Computed values

At the GGA-PBEsol level, Au2GeSb (R3m, no. 160) shows a theoretical density of 11.49 g/cc, an average distance from each atom to its closest neighbor of 2.722 Å, a length of lattice vector a of 3.961 Å, a cell parameter along the c axis of 18.77 Å and a mean Ge-site bond distance (CN = 6) of 2.690 Å.

According to PBEsol+DMFT, intermetallic TiZnGa2 (P4/mmm, no. 123) has a highest long-lived on-site d-electron moment in the paramagnetic (PM) phase of 0.108 Bohr magnetons, a maximum instantaneous local moment of a d shell of 1.661 Bohr magnetons and a quasiparticle mass renormalization of 1.128.

At the r2SCAN+SOC level, MoRu2Cu (P4/mmm) shows an electronic density of states near the Fermi level (within about 0.2 eV) of 0.593 states/eV per atom and a mean carrier speed at the Fermi energy of 3.649 10⁵ m/s.

According to GGA-PBEsol, Li3ClIBr (Cc) has a m_e* of 0.40 m_0.

At the HSE03 level, BGaP2 (R3m, no. 160) (+3% [1-100] uniaxial strain, lateral dimensions fixed) shows a calculated VBM–CBM gap of 0.94 eV.

At the N12 level, the scandium indium sulfide ScInS2 (P63/mmc, no. 194) (biaxially strained by -3% in the (0001) plane) shows a strain energy of 14.63 meV/atom and a mean in-plane stress σ_∥ (positive = tensile) of -3.673 GPa.

According to HSE, AcK2SbSe4 (P2/m, no. 10) has a calculated minimum direct band gap of 2.059 eV.

At the r2SCAN+SOC level, intermetallic Pt3AuZn2 (P4/mmm, no. 123) shows an electronic density of states near the Fermi level (within about 0.4 eV) of 0.325 states/eV per atom.

According to GGA-PBEsol, AgCNS (C2/c, no. 15) (remark: without LO-TO splitting) has an ω_max(Γ) of 2139 cm-1. When it is measured, the highest zone-centre phonon is 2150 cm⁻¹ (powder, Raman).

According to SevenNet-0 (machine-learned potential), intermetallic SrYSn4 (I-4m2, no. 119) (remark: doubtful: it relaxed to a cell whose proportions differ from the given one's by over 8%) has a heat of formation of -0.43 eV atom⁻¹.

At the GW (G0W0 from r2SCAN) level, Mg2CdO3 (P-3m1) (at 6 GPa) shows a calculated minimum direct band gap of 4.419 eV.

At the GGA-PBEsol level, GaSb (gallium antimonide) ([110], [001] shear strain component = +4.5%) shows a strain energy of 6.786 meV/atom and a τ_shear of 1.738 GPa.